First-principles data

Compound; Space group; System; Functional; Remark; Result; expt.
LuIn; P4/mmm; -; optPBE-vdW; -; volume 25.2 Å3/atom; -
V2BaO6; C2/m; -; r2SCAN meta-GGA; -; computed minimum vertical band gap 3.312 eV; -
Al6RhNi3Nb2; I4mm; at p = 20 GPa; r²SCAN+rVV10; -; density of states within about 0.4 eV of the Fermi energy 0.411 states/eV per atom; -
ordered LaRuSi0.75Ge0.25; I4mm; at p = 0.5 GPa; GGA-PBEsol; -; density of states within about 0.4 eV of the Fermi energy 0.694 states/eV per atom; -
AgZr2Sc2; I4/mmm; -; GGA-PBEsol; -; "density of states within about 0.2 eV of the Fermi energy 1.183 states/eV per atom; Hill-averaged shear modulus GH 33.73 GPa; E_VRH 89.41 GPa; c11 139.4 GPa; c12 43.06 GPa; c13 72.94 GPa"; -
NbMoSeTe3; P3m1; +3% biaxial strain in the (0001) plane, other dimensions held; rVV10; -; lowest optical-branch frequency at the BZ center (negative for an imaginary mode) 17.42 cm-1; -
Zr3Si3N8; R-3m; -; r2SCAN meta-GGA; without LO-TO splitting; maximum zone-center phonon frequency (no LO-TO splitting) 896 cm-1; -
CuZnBa2; P4/mmm; -; GGA-PBEsol; -; "lowest optical-branch frequency at the BZ center (negative for an imaginary mode) 49.78 cm-1; basal-plane ρe-ph at room temperature 52.44 μΩ-cm; c-axis ρe-ph at room temperature 50.62 μΩ-cm; e-ph coupling constant 1.093; 300 K electron mean free path 2.339 nm"; -
Sn2Mg; R-3m; -; GGA-PBEsol; -; "density of states within about 0.2 eV of the Fermi energy 0.316 states/eV per atom; ⟨vF⟩ 8.426 10⁵ m/s; Hill-averaged shear modulus GH 16.89 GPa; E_VRH 44.63 GPa; c11 63.59 GPa; c12 30.17 GPa"; -
PbZn4S3Se2; C2/m; -; PET-OMat-S (machine-learned potential); -; ΔHf -0.46 eV atom⁻¹; -
GaAl4PSb4; R3m; +3% biaxial strain in the (0001) plane; HSE06 hybrid DFT; -; computed minimum vertical band gap 0.655 eV; -
Ti4N3; Cmmm; -; optB88-vdW; -; volume 10.8 Å3/atom; -
rutile-type RuO2; -; ε_biax = +1.5% in the (110) plane; r2SCAN meta-GGA; -; lattice strain perpendicular to the (110) planes -0.712 %; -
ZnBaO2; Cmcm; at p = 8 GPa; rigid-ion Morse (force field); -; lowest optical-branch frequency at the BZ center (negative for an imaginary mode) 91.90 cm-1; -
Mo4AlPt3; Amm2; -; vdW-DF-cx; -; computed VBM–CBM gap 0.00 eV; -
spinel Ge2SiN4; -; ε_biax = +1% in the (111) plane; GGA-PBEsol; -; "E(ε) − E(0) 3.782 meV per atom; mean biaxial stress (tension positive) 6.327 GPa"; -
ordered MgGe0.5Si0.5P2; I-4; -; r2SCAN meta-GGA; -; "D_calc 2.644 g/cm³; average distance from each atom to its closest neighbor 2.335 angstrom; lattice parameter a 5.744 angstrom; cell length c 10.40 angstrom; average distance from the P site to its 4 nearest neighbors 2.418 angstrom"; -
A15 RhNb3; -; ε_biax = -1% in the (111) plane; r2SCAN meta-GGA; -; volume 16.9 Å3/atom; unstrained RhNb3 (Pm-3n): volume 16.73 Å³/atom (diffraction)
ordered K0.5Na1.5Te; P-4m2; -; HSE06 hybrid DFT; doubtful: it includes the strain energy of another functional's geometry; ΔHf -1.04 eV atom⁻¹; -
WV2HfN4; Pmm2; -; r2SCAN meta-GGA; doubtful; bulk resistivity at room temperature 60.9 μΩ-cm; -
ordered In0.875Al0.125P; R3m; -; GGA-PBEsol; -; "c13 39.17 GPa; c33 129.5 GPa; c44 29.34 GPa; ν_VRH 0.291; empirically estimated Vickers hardness 5.055 GPa; longitudinal wave velocity of the polycrystalline aggregate 5.009 km s⁻¹"; -
Fr4BiAsP4; Fmm2; -; HSE06 hybrid DFT; doubtful: it includes the strain energy of another functional's geometry; ΔHf -0.37 eV atom⁻¹; -
PbKSeI; R3m; -; rMS-RPBEl; -; ΔHf -0.92 eV atom⁻¹; -
Ti5Mg; P-6m2; at p = 15 GPa; EAM (force field); without LO-TO splitting; maximum zone-center phonon frequency (no LO-TO splitting) 390 cm-1; -